First-principles data

DFT-HSE06 run on AlSb (P63mc) finished: calculated smallest valence-to-conduction band separation at the same k-point = 1.77 eV, calculated band gap with SOC = 1.48 eV; vs observed: AlSb (F-43m): smallest direct gap = 2.3 eV (300 K); AlSb (zincblende, F-43m): band gap = 1.62 eV
HSE06, with the vacuum from r2SCAN+rVV10 run on CaAs2O6 (P-31m), (10-11) surface finished: IP (HSE06) = 9.11 eV, depth of the HSE06 conduction band edge below the vacuum level at the most stable surface = 3.33 eV
DFT-HSE06 run on cubic Lu₃Cu₃Sb₄ (I4̄3d, #220) finished: calculated smallest valence-to-conduction band separation at the same k-point = 0.80 eV, calculated band gap with SOC = 0.59 eV
DFT-PBEsol run on rhombohedral ordered Hf₀.₄Zr₀.₆Ge (R3̄m, #166) finished: volumetric mass density = 8.41 g/cc, energy above the lowest-energy combination of other phases = 98 meV atom⁻¹, total DOS at the Fermi energy = 0.22 per eV per atom
the study of a defect (r2SCAN+rVV10, against HSE06's band edges) run on hexagonal InAl₂Sb₃ (P6₃mc, #186), H in an interstitial position finished: defect formation energy (DFE) with EF at the center of the band gap, under defect-favoring growth conditions = 1.38 eV
r2SCANh run on monoclinic HfTa₇V₇WO₄₀ (Cm, #8) finished: calculated electronic band gap = 3.46 eV
DFT-r2SCAN run on hexagonal Ba₆CaI₂F₁₂ (P6̄, #174) finished: volumetric mass density = 5.32 g/cc, atomisation energy per atom = 5.16 eV atom⁻¹
DFT-r2SCAN run on cubic HfCoSn (F4̄3m, #216), (100) face (remark: on (100), next to Co and Hf) finished: r2SCAN energy of NH₃ fragments coadsorbed on neighboring sites = -2.55 eV
DFT-r2SCAN run on hexagonal TaO (tantalum monoxide) (P6̄2m, #189) finished: magnetic moment per atom = 0.00 Bohr magnetons per atom
DFT-r2SCAN run on triclinic Ni₃RhAs₄Se₄ (P1, #1) finished: cell volume per atom = 17.1 Å³/atom
DFT-r2SCAN run on rhombohedral RbY₂Th₆Al₁₄Te₂ (R3̄m, #166) finished: compression modulus = 69 GPa
an estimate of Ce³⁺'s light (r2SCAN+U ΔSCF and a learned potential's force constants) run on orthorhombic Li₂SrSiO₄ (lithium strontium orthosilicate) (Ama2, #40) finished: estimated Stokes shift of the Ce³⁺ emission = 0.29 eV, predicted full width at half maximum of each of the two Ce³⁺ emission sub-bands at room temperature = 228 meV
DFT-r2SCAN run on orthorhombic LaPt₄Hg (Cmmm, #65), (010) face finished: E_vac − EF = 3.53 eV
r2SCAN+rVV10 run on MnWSb7(BF4)7F36 (Cmm2), (010) surface finished: surface formation energy = 0.03 J m-2
DFT-r2SCAN run on trigonal Au₂Cd₃ (P3̄m1, #164) finished: volumetric mass density = 11.44 g/cc, energy above the lowest-energy combination of other phases = -8 meV atom⁻¹, atomisation energy per atom = 2.23 eV atom⁻¹, total DOS at the Fermi energy = 0.33 per eV per atom
DFT-r2SCAN run on tetragonal Cu₆TaO₈ (I422, #97), (112) face finished: surface formation energy = 0.50 J m-2
r2SCAN+rVV10 run on triclinic Cs₄MgS₃ (P1̄, #2) finished: calculated electronic band gap = 2.91 eV
DFT-r2SCAN run on tetragonal HfOTe (P4/nmm, #129) finished: volumetric mass density = 8.77 g/cc, atomisation energy per atom = 6.18 eV atom⁻¹
DFT-r2SCAN run on tetragonal Ir₆BeZnGa₄ (P4mm, #99), (001) face finished: surface formation energy = 2.05 J m-2
r2SCAN+rVV10 run on CrMnSi2 (P21), (001) surface finished: surface formation energy = 2.26 J m-2
DFT-PBEsol run on orthorhombic Mo₂BC (molybdenum borocarbide) (Cmcm, #63) finished: volumetric mass density = 8.76 g/cc, energy above the lowest-energy combination of other phases = 52 meV atom⁻¹, total DOS at the Fermi energy = 0.36 per eV per atom; vs observed: density = 8.74 g/cm³ (from unit cell)
DFT-HSE06 run on trigonal GeAs₄Te₇ (P3̄m1, #164) finished: calculated smallest valence-to-conduction band separation at the same k-point = 0.61 eV, calculated band gap with SOC = 0.27 eV
DFT-r2SCAN run on tetragonal SrPd₂Bi₂ (P4/nmm, #129), (100) face finished: E_vac − EF = 3.91 eV
r2SCAN+rVV10 run on tetragonal ReTe₃ (I4mm, #107), (100) face (remark: perhaps lowered by a distortion) finished: surface formation energy = 0.18 J m-2
DFT-HSE06 run on orthorhombic Cs₃InO₃ (Cmce, #64) finished: cell volume per atom = 25.1 Å³/atom
r2SCAN+rVV10 run on monoclinic niobium ditelluride (C2/m, #12) finished: cell volume per atom = 26.7 Å³/atom; vs observed: volume = 26.20 Å³/atom (diffraction)
DFT-r2SCAN run on orthorhombic LaTiClF₆ (Pnma, #62) finished: volumetric mass density = 3.80 g/cc, energy above the lowest-energy combination of other phases = 10 meV atom⁻¹, atomisation energy per atom = 5.49 eV atom⁻¹
DFT-r2SCAN run on monoclinic LiZnBeAlS₄ (Pc, #7) finished: cell volume per atom = 18.2 Å³/atom
r2SCAN+rVV10 run on tetragonal LiHg₂InTe₄ (I4̄2m, #121) finished: cell volume per atom = 33.7 Å³/atom
DFT-PBEsol run on tetragonal HfAl₂Ge (I4/mmm, #139) finished: shear modulus μ = 70 GPa, Young's modulus = 174 GPa
vdW-DF-cx run on Hf2NSe2 (R-3m), (0001) surface finished: E_vac − EF = 5.41 eV
r2SCAN+U run on CaMo2O4 (Fd-3m) finished: cell volume per atom = 13.7 Å³/atom